{"compound": "rhombohedral NaAgTa2O6", "space_group": "R3", "method": "PBE+U", "theoretical band gap [eV]": 1.97}
{"compound": "FePtPdNi", "space_group": "Pmmm", "system": "+0.75% biaxial strain in the (010) plane", "method": "EAM (force field)", "average volume per atom [A^3/atom]": 12.9}
{"compound": "SnPtTe4", "space_group": "P3m1", "method": "r²SCAN+D3(BJ)", "mean density of states in a window of roughly ±0.2 eV centred on EF [states/eV per atom]": 0.323}
{"compound": "trigonal Mg2ZnO3", "space_group": "P-3m1", "system": "ε_[0001] = +2%, uniaxial", "method": "mBJ", "average electron effective mass [m0]": 0.40}
{"compound": "Pt", "space_group": "Fm-3m", "method": "CHGNet 0.3.0 (machine-learned potential)", "K0 [GPa]": 237, "measured": "bulk modulus 278.3 GPa (298 K, isothermal)"}
{"compound": "TaVSe2", "space_group": "R-3m", "method": "SevenNet-l3i5 (machine-learned potential)", "remark": "doubtful: it relaxed to a cell whose proportions differ from the given one's by over 8%", "K0 [GPa]": 92}
{"compound": "monoclinic TaNb2N3", "space_group": "Cm", "system": "(001) plane strained biaxially by -0.8%", "method": "r²SCAN", "distance from niobium to the furthest atom in its first coordination sphere [Å]": 2.255, "strain along the (001) plane normal [%]": 0.477}
{"compound": "SnSi3Ge4", "space_group": "R3m", "system": "-1.2% biaxial strain in the (10-10) plane", "method": "LDA", "lattice parameter along the a axis [Å]": 3.996, "cell length c [Å]": 38.74, "crystallographic density Dx [g/cm3]": 4.635, "mean NN distance [Å]": 2.387, "shortest Si–neighbor distance in the first coordination shell [Å]": 2.346, "distance from silicon to the furthest atom in its first coordination sphere [Å]": 2.420}
{"compound": "monoclinic Ti2ZrMoSi4", "space_group": "C2/m", "method": "PBE", "mean density of states in a window of roughly ±0.2 eV centred on EF [states/eV per atom]": 0.564}
{"compound": "rutile SnO2", "space_group": "P4_2/mnm", "system": "under biaxial strain of +1.5% in the (001) plane, other dimensions fixed", "method": "PBE", "softest optical mode frequency at q = 0 (negative if unstable) [cm⁻¹]": 124.5}
{"compound": "cubic Sn3N4", "space_group": "I-43d", "method": "PBEsol", "average volume per atom [A^3/atom]": 14.6}
{"compound": "rhombohedral Y3AlO6", "space_group": "R3", "method": "CHGNet 0.3.0 (machine-learned potential)", "average volume per atom [A^3/atom]": 12.9}
{"compound": "InGa2AlO6", "space_group": "Cm", "system": "+1.6% biaxial strain in the (001) plane", "method": "PBE", "lattice parameter along the a axis [Å]": 12.72, "unit-cell edge length b [Å]": 3.181, "cell length c [Å]": 6.008, "crystallographic density Dx [g/cm3]": 5.309, "mean NN distance [Å]": 1.903, "shortest Al–neighbor distance in the first coordination shell [Å]": 1.839}
{"compound": "orthorhombic SnPbO2", "space_group": "Cmc2_1", "method": "r²SCAN", "average electron effective mass [m0]": 0.29}
{"compound": "cubic La3Al", "space_group": "Pm-3m", "system": "in the unit cell of La3Sn", "method": "PET-OMat-S (machine-learned potential)", "longitudinal wave velocity of the polycrystalline aggregate [km s⁻¹]": 3.017, "speed of sound (shear waves, polycrystal) [km s⁻¹]": 1.665, "elastic-constant Debye temperature TD [K]": 173.9, "measured": "unstrained La3Al (Pm-3m): Debye temperature 160 K (single crystal, calorimetric, T^3 term of the low-temperature heat capacity in 5 T)"}
{"compound": "cubic Zr3CrN4", "space_group": "Pm-3m", "method": "PBE", "remark": "doubtful: it includes the strain energy of another functional's geometry", "enthalpy of formation [eV atom⁻¹]": -1.47}
{"compound": "trigonal CuCdMnF6", "space_group": "P-31c", "method": "PBE+U", "maximum site-projected spin moment [μ_B]": 4.640}
{"compound": "Ta2Si", "space_group": "I4/mcm", "system": "+1.5% biaxial strain in the (100) plane", "method": "PET-OMat-S (machine-learned potential)", "average volume per atom [A^3/atom]": 16.5}
{"compound": "rhombohedral BiSbSe3", "space_group": "R3m", "system": "pressure: 8 GPa", "method": "vdW-DF-cx", "average volume per atom [A^3/atom]": 24.0}
{"compound": "HfSi3O8", "space_group": "C2", "system": "-0.8% uniaxial strain along [001]", "method": "PBE", "distance from hafnium to the furthest atom in its first coordination sphere [Å]": 1.943, "mean strain normal to the load axis [%]": 0.058}
{"compound": "rhombohedral RuCo2NiSi4", "space_group": "R-3m", "system": "ε_[11-20] = -3.6%, uniaxial", "method": "PBE", "mean density of states in a window of roughly ±0.2 eV centred on EF [states/eV per atom]": 0.399, "strain energy per atom [meV/atom]": 7.760, "uniaxial tensile stress (negative in compression) [GPa]": -5.954}
{"compound": "ZrTiN2", "space_group": "P4/mmm", "system": "at 1.5 GPa", "method": "PBEsol", "lattice parameter along the a axis [Å]": 3.117, "cell length c [Å]": 4.387, "crystallographic density Dx [g/cm3]": 6.512, "mean NN distance [Å]": 2.193, "shortest Zr–neighbor distance in the first coordination shell [Å]": 2.193, "distance from zirconium to the furthest atom in its first coordination sphere [Å]": 2.204}
{"compound": "monoclinic InGa2AlSb4", "space_group": "Cm", "system": "+1.5% [100] uniaxial strain, lateral dimensions fixed", "method": "PBE", "mean NN distance [Å]": 2.725, "shortest Al–neighbor distance in the first coordination shell [Å]": 2.716, "distance from aluminum to the furthest atom in its first coordination sphere [Å]": 2.735}
{"compound": "paraelectric LiTaO3", "method": "PBE0@PBE", "theoretical min. direct gap [eV]": 5.856, "measured": "LiTaO3 (R3c): smallest direct gap 4.9 eV (298 K)"}